Computed values

HSE06@PBE run on PbGeO2 in Pnma finished: calculated direct band gap = 3.035 eV
PET-MAD-S 1.6 (machine-learned potential) run on Cs3TiF7 in P4/mbm, biaxially strained by +1.2% in the (001) plane finished: strain energy Es = 0.604 meV/atom, half-trace of the in-plane stress tensor (compression negative) = 0.399 GPa
SevenNet-l3i5 (machine-learned potential) run on Pt2Si in I4/mmm, at a pressure of 5 GPa (remark: doubtful) finished: volume per atom = 15 A^3/atom; vs lab value: Pt2Si (I4/mmm) at ambient pressure: volume = 15.49 Å³/atom (diffraction)
HSE06@PBE run on GaBP2 in R3m, -1.6% biaxial strain in the (0001) plane finished: calculated electronic band gap = 0.9 eV
DFT-PBE run on ZnSiN2 in R3m (remark: without LO-TO splitting) finished: highest phonon wavenumber at q = 0 (without LO–TO splitting) = 985 cm⁻¹
LDA (VWN) run on BaAlSiH in P3m1 finished: electron effective mass = 0.28 m₀
HSEsol run on ZnSnN2 in P-4m2 finished: calculated direct band gap = 0.904 eV
CHGNet 0.3.0 (machine-learned potential) run on Y2O2Se in P-3m1 finished: volume per atom = 18 A^3/atom